| formula | space group | functional | average volume per atom [Å^3/atom] | expt. |
|---|---|---|---|---|
| stishovite (SiO2) | P42/mnm | PBEsol | 7.9 | volume = 7.75 Å³/atom (diffraction) |